Simulation summary

Q: What does PBE give for PtIrCeB (P3_212, No. 153)?
A: The magnetic moment per atom is 0.1 μB/atom.

Q: What does r²SCAN+rVV10 give for Na3TlBr4 (R-3m)?
A: The valence-band-edge weight projected onto thallium s orbitals is 19 %.

Q: What does r²SCAN+rVV10 give for Cs2CuGaCl6 (R3m)?
A: The cell volume per atom is 27 Å^3/atom.

Q: What does r²SCAN+U give for manganese(II) chromate (MnCrO4) (Pc, No. 7)?
A: The site magnetic moment (max.) is 2.68 μB, the magnetization is 0.95 T and the lowest energy among non-FM spin configurations, referenced to FM is 13.1 meV per magnetic atom.
Experiment gives Mn0.5Cr0.5O2 (alloy, orthorhombically distorted rutile, CaCl2 type, Pnnm) a saturation moment per atom of 0.107 μB.

Q: What does PBE give for RuTa5B4 (Pmm2, No. 25)?
A: The formation energy is -0.7 eV atom⁻¹.

Q: What does TASK give for elpasolite AlNaRb2F6?
A: The theoretical energy difference ΔE_g between the smallest direct and fundamental band gaps in TASK is 0.00 eV.

Task: estimate the r²SCAN+U result for ReTiBa2O6 (P4/mmm, No. 123).
Answer: ρ_calc 7.75 g/cm³ and formation energy with respect to competing phases 5 meV per atom

Q: What does r2SCAN give for Ba2Sb (I4/mmm)?
A: The ρ_calc is 5.03 g/cm³, the formation energy with respect to competing phases is 28 meV per atom and the Fermi-level density of states is 0.54 per eV per atom.
As measured, Ba2Sb (I4/mmm) has a density of 5.23 g/cm³ (La2Sb type, X-ray diffraction).

Task: estimate the r2SCAN result for Fe5Ta3B2 (P4/mbm, No. 127).
Answer: ρ_calc 12.36 g/cm³, formation energy with respect to competing phases 120 meV per atom, cohesive energy 6.22 eV atom⁻¹ and Fermi-level density of states 0.29 per eV per atom

Q: What does PBE give for VLa2LiO6 (P2_1/c, No. 14)?
A: The magnetic moment per atom is 0.0 μB/atom.

Q: What does r2SCAN give for FeMnRb2S4 (C2, No. 5)?
A: The cell volume per atom is 28 Å^3/atom.

Task: estimate the r²SCAN+rVV10 result for SnTl6I10 (P-31c, No. 163).
Answer: cell volume per atom 37 Å^3/atom

Q: What does r²SCAN+D4 give for CuBiP2Se6 (P-31c, No. 163)?
A: The cell volume per atom is 25 Å^3/atom.
Measurements on it find a volume of 24.57 Å³/atom (293 K, diffraction).

Q: What does r2SCAN give for RbLiFe2O4 (Pma2)?
A: The energy of the lowest non-altermagnetic order relative to the lowest altermagnetic order is 47.6 meV per magnetic atom, the average AM spin splitting is 0.015 eV and the largest altermagnetic band splitting is 0.08 eV.

Q: What does HSE06 give for SnCoCuS4 (Imma, No. 74)?
A: The theoretical E_gap is 1.4 eV.

Task: estimate the r2SCAN result for TiCu2Br6 (C2/m, No. 12).
Answer: cell volume per atom 28 Å^3/atom

Q: What does r2SCAN give for Fe2O3 (Cm)?
A: The ρ_calc is 4.85 g/cm³, the formation energy with respect to competing phases is 78 meV per atom and the cohesive energy is 5.18 eV atom⁻¹.
Experiment gives Fe2O3 (R-3c) a cohesive energy of 2404.3 kJ/mol (298.15 K, atomisation enthalpy at 298 K). Experiment gives Fe2O3 (rhombohedral, R-3c) a density of 5.2749 g/cm³ (300 K).

Task: estimate the rev-vdW-DF2 result for ThSeBr2 (C2/m, No. 12).
Answer: ρ_calc 6.66 g/cm³ and formation energy with respect to competing phases 27 meV per atom

Task: estimate the PBE result for Mn2LiGe (F-43m, No. 216).
Answer: cell volume per atom 13 Å^3/atom

Task: estimate the r²SCAN+U, with Eu²⁺ and U = 5 eV result for EuLa2O2F4 (P-3m1, No. 164).
Answer: position of the lowest unoccupied 4f level (r2SCAN+U) 12.8 eV and r2SCAN+U energy of the highest occupied 4f state 2.1 eV

Q: What does a learned potential, Reuss's bound at 300 K, on a structure that the potential relaxed and DFT didn't give for Ru7Sc4SiAs5 (I4mm, No. 107)?
A: The MLIP-predicted bulk modulus (Reuss average) at 300 K is 180 GPa.

Task: estimate the rev-vdW-DF2 result for AuYTe2 (C2/m, No. 12).
Answer: ρ_calc 7.04 g/cm³ and formation energy with respect to competing phases 166 meV per atom

Q: What does PBEsol+DMFT at 600 K with U = 5.6 eV, J = 0.76 eV and a fixed double counting, paramagnetic give for Fe3Ti2Si (P6_3/mmc, No. 194) (u: 5.6, j: 0.76, double counting: fixed, kelvin: 600)?
A: The paramagnetic DMFT band gap is 0.0 eV, the DMFT mass renormalization is 2.0, the Sommerfeld coefficient γ per formula unit from DMFT is 73.4 mJ/(mol K²), the largest persistent on-site moment along one axis in the paramagnetic DMFT solution is 0.8 μB and the largest instantaneous local magnetic moment along one axis from DMFT is 1.89 μB.

Q: What does r2SCAN give for Pt5ThGe (R-3, No. 148) (without spin polarization)?
A: The cell volume per atom is 18 Å^3/atom.

Q: What does DD-r²SCANH give for BeSiO3 (Aem2, No. 39)?
A: The smallest vertical gap relative to the band gap E_g, both from DD-r2SCANH is 0.19 eV.

Q: What does PBE give for barium magnesium orthosilicate (BaMgSiO4) (P6_3, No. 173)?
A: The magnetic moment per atom is 0.0 μB/atom.

Q: What does r²SCAN+rVV10 give for LuSiSe3 (R-3, No. 148)?
A: The ρ_calc is 5.68 g/cm³ and the cohesive energy is 4.77 eV atom⁻¹.

Task: estimate the r2SCAN result for PtRuV (I4_1/amd, No. 141).
Answer: magnetic moment per atom 0.2 μB/atom

Task: estimate the r²SCAN+rVV10 result for silicon diiodide (SiI2) (P-1, No. 2).
Answer: ρ_calc 4.08 g/cm³, formation energy with respect to competing phases 269 meV per atom and cohesive energy 2.64 eV atom⁻¹

Q: What does HSE06 give for Tc2MnCaO6 (Pc, No. 7)?
A: The site magnetic moment (max.) is 4.19 μB, the magnetization is 0.00 T and the lowest energy among non-FM spin configurations, referenced to FM is -155 meV per magnetic atom.

Task: estimate the r2SCAN result for VLaBa2O6 (Cmc2_1, No. 36).
Answer: bulk modulus B_0 60 GPa

Q: What does PBEsol's bands and phonons, by Fröhlich's formula give for BaKAs (P6_3/mmc, No. 194)?
A: The dimensionless Fröhlich electron–phonon coupling for the carrier type with the stronger coupling is 1.2.